At the r²SCAN level, Be₃F₂Ge₃Sr₄ (R3m, rhombohedral) shows a bulk elastic modulus of 60 GPa.
At the r²SCAN level, GdO₄Pa (I4₁/amd, tetragonal) shows a bulk elastic modulus of 207 GPa.
According to r²SCAN, CoNiSi₂W₂ (Ama2, orthorhombic) (NSP calculation) has a bulk elastic modulus of 296 GPa.
At the r²SCAN level, Re₂SnTa₅W₂ (R-3m, rhombohedral) shows a bulk elastic modulus of 250 GPa.
At the GGA-PBE level, B₂Ir₂Y (Fddd, orthorhombic) shows a bulk elastic modulus of 198 GPa.
At the r²SCAN level, MnOs₄Ti₂V (P4/mmm, tetragonal) shows a bulk elastic modulus of 267 GPa.
At the r²SCAN level, EuGeHIn (P3m1, trigonal) shows a bulk elastic modulus of 48 GPa.
At the r2SCAN+rVV10 level, O₃PTl (Pnma, orthorhombic) shows a bulk elastic modulus of 29 GPa.
According to r²SCAN, BGe₂Ti₃V₃ (P-62m, hexagonal) has a bulk elastic modulus of 154 GPa.
According to r²SCAN, Re3N (P-6m2) has a bulk elastic modulus of 417 GPa. In the lab, it shows a bulk modulus of 395 GPa (hexagonal, powder, experimental bulk modulus from cited work).
At the r2SCAN+rVV10 level, HgPbRh (P4/mbm, tetragonal) shows a bulk elastic modulus of 99 GPa.
According to r²SCAN, Gd₃NPb (Pm-3m, cubic) has a bulk elastic modulus of 86 GPa.
At the r2SCAN+rVV10 level, Cl₅F₂InSc₂ (C2/m, monoclinic) shows a bulk elastic modulus of 19 GPa.
At the r2SCAN+U level, CrF₃O₃Te (R3, rhombohedral) shows a bulk elastic modulus of 65 GPa.
According to GGA-PBE, AlHSiO4 (P2/m) has a bulk elastic modulus of 233 GPa.
According to r²SCAN, rocksalt TeY has a bulk elastic modulus of 66 GPa. In experiments on it, the bulk modulus is 67 GPa (powder, high-pressure energy-dispersive XRD).